Simulation summary

With r2SCAN, we obtain for strontium zinc oxide (space group Pnma) a volume of 13.8 Å^3/atom. Measurements on it find a volume of 13.90 Å³/atom (diffraction).